Simulation summary

compound  symmetry  case  method  volume [Å^3/atom]  observed
PtCu2Ni3  C2/m  -  SevenNet-0 (machine-learned potential)  12.0  -
ε-Fe  -  -  GGA-PBEsol  9.8  Fe (Im-3m): volume 11.73 Å³/atom (diffraction)
Sr3GeO5  P-43m  under an applied pressure of 10 GPa  PET-OMat-S (machine-learned potential)  15.5  -
BeAl2Te4  I-4  -  GGA-PBEsol  28.1  -
Zn5GaAg  P4/mmm  -  HSE  17.0  -
AlAgTe2  Pmn2_1  biaxially strained by +0.8% in the (100) plane  r²SCAN  31.3  unstrained AlAgTe2 (I-42d): volume 29.31 Å³/atom (diffraction)
GdKTe2  R-3m  -  r²SCAN  36.3  volume 35.66 Å³/atom (diffraction)
GaRh2Mn  Fm-3m  -  HSE  13.8  -
Ca2LiAsO  P4/mmm  -  HSE  17.9  -
Al4GaP3As2  R3m  -  LDA  21.0  -
Cs2SeI4  I4/mmm  -2.4% biaxial strain in the (001) plane  r²SCAN  51.3  -
LiNiRhSc  F-43m  -  HSEsol  13.6  -